Simulation summary

At the DFT-PBEsol level, rhombohedral CoRu3La2 (R-3m, No. 166) shows a mean atomic volume of 17.6 A^3/atom.

At the DFT-r2SCAN level, tetragonal iron palladium (I41/amd, No. 141) shows a mean atomic volume of 13.8 A^3/atom.

At the DFT-PBEsol level, tetragonal NiRh5 (P4/mmm, No. 123) shows a mean atomic volume of 13.0 A^3/atom.

According to DFT (LDA), orthorhombic Cs2SeF2BrCl3 (Fmm2, No. 42) has a mean atomic volume of 26.1 A^3/atom.

At the DFT-HSE06 level, L11 CuNi (R-3m) (remark: doubtful) shows a mean atomic volume of 11.8 A^3/atom.

According to SOGGA11, monoclinic Al2CuPtRu2 (C2, No. 5) has a mean atomic volume of 14.0 A^3/atom.

At the LAK level, cubic CuPt (Pm-3m, No. 221) shows a mean atomic volume of 14.1 A^3/atom.

At the DFT-PBEsol level, tetragonal Ru3Nb2 (I4/mmm, No. 139) shows a mean atomic volume of 15.3 A^3/atom.

At the DFT-r2SCAN level, rhombohedral Ga2Y2ScN5 (R3m, No. 160) shows a mean atomic volume of 14.7 A^3/atom.

At the LAK level, hexagonal PdLaSi (P-6m2, No. 187) (+2.4% uniaxial strain along [1-100]) shows a mean atomic volume of 23.5 A^3/atom.

At the TM level, rhombohedral VSr3PO8 (R3m, No. 160) shows a mean atomic volume of 13.4 A^3/atom.

According to optB88-vdW, tetragonal Ag5BrI4 (I4/mmm, No. 139) has a mean atomic volume of 27.9 A^3/atom.

At the DFT-PBEsol level, Al2PN (P-4m2) shows a mean atomic volume of 14.8 A^3/atom.

At the PET-OMAD-S (machine-learned potential) level, monoclinic MoZr4 (C2/m, No. 12) shows a mean atomic volume of 20.4 A^3/atom.

At the PET-MAD-S 1.6 (machine-learned potential) level, orthorhombic SnGe3 (Cmcm, No. 63) shows a mean atomic volume of 26.0 A^3/atom.

According to DFT-HSE06, MgSc2In (Fm-3m) has a mean atomic volume of 22.3 A^3/atom.

Experiment gives unstrained PtS (P42/mmc) a volume of 18.36 Å³/atom (diffraction). According to DFT-r2SCAN, tetragonal platinous sulfide (P42/mmc, No. 131) (-1.5% uniaxial strain along [100]) has a mean atomic volume of 18.5 A^3/atom.

According to DFT-PBEsol, Sc3In2YN6 (Amm2) has a mean atomic volume of 12.2 A^3/atom.

According to DFT-PBEsol, monoclinic W3Nb2Ta (P2/m, No. 10) has a mean atomic volume of 16.4 A^3/atom.

At the DFT (LDA) level, Ta2NbIr (Ama2) shows a mean atomic volume of 16.3 A^3/atom.

At the rVV10 level, monoclinic AlSeI (C2/m, No. 12) shows a mean atomic volume of 32.2 A^3/atom.

At the MACE-MPA-0 (machine-learned potential) level, rhombohedral LiNaKP (R3m, No. 160) shows a mean atomic volume of 26.6 A^3/atom.

At the DFT-r2SCAN level, tetragonal ScY3Mg2 (P4/mmm, No. 123) shows a mean atomic volume of 28.3 A^3/atom.

According to DFT-HSE06, monoclinic SnSi3C6 (Cm, No. 8) (at 10 GPa) has a mean atomic volume of 9.8 A^3/atom.

According to DFT (LDA), tetragonal AlIn4Sb5 (I-4m2, No. 119) has a mean atomic volume of 32.6 A^3/atom.

At the DFT-PBEsol level, tetragonal Ag2KRbSe2 (P4mm, No. 99) shows a mean atomic volume of 26.2 A^3/atom.

According to DFT-PBEsol, orthorhombic TeSO4 (Ima2, No. 46) has a mean atomic volume of 14.9 A^3/atom.

According to DFT-PBEsol, monoclinic Al3In5Sb8 (Cm, No. 8) has a mean atomic volume of 32.4 A^3/atom.

According to DFT-r2SCAN, BaBe2As2 (I4/mmm) has a mean atomic volume of 19.8 A^3/atom.

According to DFT-r2SCAN, rhombohedral In2Te (R-3m, No. 166) has a mean atomic volume of 31.2 A^3/atom.

At the HSE03 level, tetragonal Sc2Se (P4/nmm, No. 129) shows a mean atomic volume of 22.1 A^3/atom.

According to r2SCAN+SOC, tetragonal AlRhIrTa (I-4m2, No. 119) has a mean atomic volume of 14.8 A^3/atom.